Computed values

We ran r2SCAN on the (111) surface of orthorhombic Nb₃Ni₃Ga₂ in Cmcm, No. 63 (non-spin-polarized) and found that its surface energy is 2.19 J/m². When C incorporated on the P sublattice in monoclinic beryllium diphosphide in C2/c, No. 15 is calculated with the study of a defect (r²SCAN, against HSE06's band edges), the defect's formation energy in mid-gap, under the growth that favours it is 1.66 eV. We ran r2SCAN on cubic Ga₄GeS₄ in Pa3̄, No. 205 and found that its density is 4.17 g/cm³, its energy above competing phases is 8 meV/atom and its cohesive energy is 3.69 eV/atom. We ran r²SCAN+rVV10 on orthorhombic V₂B₃ in Cmcm, No. 63 and found that its mean surface energy of the equilibrium shape is 3.28 J/m², its flatness of the equilibrium shape is 1.061, its elongation of the equilibrium shape is 1.06, its sphericity of the equilibrium shape is 0.91 and its formation energy of a 5 nm particle is -0.639 eV per atom. We ran r2SCAN on the (114) surface of orthorhombic Ni₈ZnSi₂ in Immm, No. 71 (non-spin-polarized) and found that its surface energy is 2.16 J/m². When hexagonal YNbB₄ in P6/mmm, No. 191 is calculated with r²SCAN+rVV10, the volume is 10.4 Å³ per atom. In experiments on Th (Fm-3m), the volume is 32.86 Å³/atom (diffraction). We ran r2SCAN on cubic thorium in Fm3̄m, No. 225 and found that its volume is 32.1 Å³ per atom. We ran r²SCAN+U+rVV10 on Gd3CuO6 in P-1 and found that its bulk modulus is 138 GPa.